DFT results

DFT-r2SCAN run on CsBrF2 (P63/mmc) finished: mean atomic volume = 31.0 Å^3/atom
DFT-HSE06 run on Au2Ag6As (Immm, #71) finished: mean atomic volume = 17.7 Å^3/atom
MACE-MPA-0 (machine-learned potential) run on CaRuFeP2 (I-4m2) finished: mean atomic volume = 15.7 Å^3/atom
DFT-PBEsol run on Pd3Ni4 (Immm, #71) finished: mean atomic volume = 12.3 Å^3/atom
DFT-r2SCAN run on WTi2Si2C5 (R3m) finished: mean atomic volume = 12.0 Å^3/atom
DFT-r2SCAN run on BiMoN3 (Ama2, #40) finished: mean atomic volume = 15.6 Å^3/atom
DFT-PBEsol run on PbMgSSe (R3m, #160), at 6 GPa finished: mean atomic volume = 21.1 Å^3/atom
PET-MAD-S 1.6 (machine-learned potential) run on CdTe (cadmium(II) telluride) (Pm-3m, #221) finished: mean atomic volume = 26.8 Å^3/atom [experiment: CdTe (F-43m): volume 34.01 Å³/atom (diffraction)]
DFT-PBEsol run on MoSbF6 (R-3, #148) finished: mean atomic volume = 16.2 Å^3/atom
PET-OMAD-S (machine-learned potential) run on NaInAs (P-1) finished: mean atomic volume = 24.7 Å^3/atom
DFT-HSE06 run on Nb4MoGa (P4/mcc) finished: mean atomic volume = 17.6 Å^3/atom
MACE-MPA-0 (machine-learned potential) run on CaF2 (calcium difluoride) (Fm-3m, #225), -1% uniaxial strain along [111] finished: mean atomic volume = 14.1 Å^3/atom [experiment: unstrained CaF2 (Fm-3m): volume 13.50 Å³/atom (100 K, diffraction)]